DFT results

CuRb$_4$Si$_2$O$_7$ (space group #2) | r2SCAN | shear modulus: 17.1 GPa | Young's modulus: 44.5 GPa | Poisson ratio: 0.30 | density: 3.68 g/cm³ | hydrostatic bulk modulus: 35.7 GPa | universal anisotropy index: 1.4
BaSb3 (space group C2/m) | r2SCAN+rVV10 | shear modulus: 20.7 GPa | Young's modulus: 51.2 GPa | Poisson ratio: 0.24 | density: 6.00 g/cm³ | hydrostatic bulk modulus: 32.3 GPa | universal anisotropy index: 0.35
TaZr$_2$C$_2$ (space group #15) | r2SCAN | shear modulus: 130 GPa | Young's modulus: 317 GPa | Poisson ratio: 0.22 | density: 8.71 g/cm³ | hydrostatic bulk modulus: 188 GPa | universal anisotropy index: 0.34
ZrCuGaAl (space group Pmmm) | r2SCAN | shear modulus: 76.1 GPa | Young's modulus: 189 GPa | Poisson ratio: 0.24 | density: 6.50 g/cm³ | hydrostatic bulk modulus: 121 GPa | universal anisotropy index: 0.18
Ba2Sr2Mg (space group I4/mmm) | r2SCAN | shear modulus: 7.5 GPa | Young's modulus: 18.6 GPa | Poisson ratio: 0.25 | density: 2.94 g/cm³ | hydrostatic bulk modulus: 12.3 GPa | universal anisotropy index: 0.70
BaRh2Al9 (space group P6/mmm) | r2SCAN | shear modulus: 60.6 GPa | Young's modulus: 148 GPa | Poisson ratio: 0.22 | density: 4.24 g/cm³ | hydrostatic bulk modulus: 88.4 GPa | universal anisotropy index: 0.12
In$_2$S (space group #166) | r2SCAN+rVV10 | shear modulus: 14.9 GPa | Young's modulus: 39.9 GPa | Poisson ratio: 0.34 | density: 5.89 g/cm³ | hydrostatic bulk modulus: 40.8 GPa | universal anisotropy index: 1.5 [experiment: In2S (phase not stated): density 5.87 g/cm³]
BaNbO$_{16}$I$_5$ (space group #9) | r2SCAN | shear modulus: 17.6 GPa | Young's modulus: 44.6 GPa | Poisson ratio: 0.27 | density: 5.12 g/cm³ | hydrostatic bulk modulus: 32.0 GPa | universal anisotropy index: 0.42
AlHfNi$_2$ (space group #194) | r2SCAN | shear modulus: 74.9 GPa | Young's modulus: 196 GPa | Poisson ratio: 0.31 | density: 9.44 g/cm³ | hydrostatic bulk modulus: 169 GPa | universal anisotropy index: 0.03
C7H3NO4Pb (space group P21/c) | r2SCAN+rVV10 | shear modulus: 7.8 GPa | Young's modulus: 21.2 GPa | Poisson ratio: 0.36 | density: 3.43 g/cm³ | hydrostatic bulk modulus: 21.8 GPa | universal anisotropy index: 2.7
cubic MnKF$_3$ | r2SCAN+U | shear modulus: 31.5 GPa | Young's modulus: 82.1 GPa | Poisson ratio: 0.30 | density: 3.39 g/cm³ | hydrostatic bulk modulus: 69.2 GPa | universal anisotropy index: 0.42 [experiment: shear modulus 32.5 GPa (VRH average of elastic constants of Aleksandrov et al.), Poisson's ratio 0.294 (cubic perovskite, 298 K, Hill average of single-crystal elastic constants, ultrasonic pulse), density 3.38 g/cm³ (perovskite, X-ray density), bulk modulus 64.89 GPa (cubic perovskite, 298 K, adiabatic, from single-crystal elastic constants, ultrasonic pulse)]
Bi$_2$ZnSr$_6$ (space group #189) | r2SCAN+rVV10 | shear modulus: 16.0 GPa | Young's modulus: 40.0 GPa | Poisson ratio: 0.25 | density: 4.88 g/cm³ | hydrostatic bulk modulus: 26.3 GPa | universal anisotropy index: 0.36
AgLaTe$_2$ (space group #10) | r2SCAN+rVV10 | shear modulus: 13.8 GPa | Young's modulus: 37.0 GPa | Poisson ratio: 0.34 | density: 6.24 g/cm³ | hydrostatic bulk modulus: 38.2 GPa | universal anisotropy index: 1.5
AuLaGe (space group #186) | r2SCAN | shear modulus: 42.9 GPa | Young's modulus: 110 GPa | Poisson ratio: 0.29 | density: 9.45 g/cm³ | hydrostatic bulk modulus: 82.0 GPa | universal anisotropy index: 0.36
GaBF$_4$ (space group #62) | r2SCAN | shear modulus: 6.6 GPa | Young's modulus: 16.9 GPa | Poisson ratio: 0.28 | density: 3.10 g/cm³ | hydrostatic bulk modulus: 12.0 GPa | universal anisotropy index: 0.92
Al$_{11}$RuY (space group #12) | r2SCAN | shear modulus: 51.8 GPa | Young's modulus: 133 GPa | Poisson ratio: 0.28 | density: 3.75 g/cm³ | hydrostatic bulk modulus: 102 GPa | universal anisotropy index: 0.26